According to MACE-MPA-0 (machine-learned potential), NaCdPTe₄ [#82] has an atomic volume of 39 Å3/atom. According to AM05, monoclinic indium niobate (sheared by +4.5% between the [100] and [010] axes) has a calculated bandgap of 3.2 eV. According to HSE06, BaCaAuAg [#216] has an electronic DOS in a window of about ±0.2 eV centered on the Fermi energy of 0.627 states/eV per atom, an average vF of 5.670 10⁵ m/s, a modulus of rigidity (Hill average) of 8.85 GPa, a polycrystalline Young's modulus (Hill) of 24.25 GPa, an elastic stiffness coefficient c11 of 51.01 GPa and an elastic stiffness coefficient c12 of 21.00 GPa. According to PET-OMat-S (machine-learned potential), MgZn₃Zr₄Rh₄ [#107] (remark: without LO-TO splitting) has a highest phonon wavenumber at q = 0 (without LO–TO splitting) of 291 cm⁻¹. At the PBEsol level, HfCuGe [#187] (in the HfCuSn lattice) shows an electronic DOS in a window of about ±0.2 eV centered on the Fermi energy of 0.435 states/eV per atom, an isotropically averaged Drude plasma energy of 2.363 eV, a basal-plane Drude plasma energy ħω_p of 2.263 eV, a Drude plasma frequency for light polarized along c of 2.551 eV, a mean ρ0 × λ over crystal directions of 28.82 10⁻¹⁶ Ω m² and a product of resistivity and electron mean free path in the ab plane of 30.97 10⁻¹⁶ Ω m². Experiment gives unstrained BaF2 (Fm-3m) a band gap of 10.5 eV. According to PBE0, cubic barium fluoride [#225] (-1% (001) biaxial strain) has a calculated bandgap of 9.7 eV. At the evGW0@r²SCAN level, Sc₂ZnSnO₆ [#146] (under uniaxial strain of -2% in the [0001] direction) shows a calculated minimum direct energy gap of 5.405 eV. Experiment gives TiN (Fm-3m) a volume of 9.51 Å³/atom (diffraction). According to GFN1-xTB (tight binding), titanium nitride (TiN) has an atomic volume of 9 Å3/atom.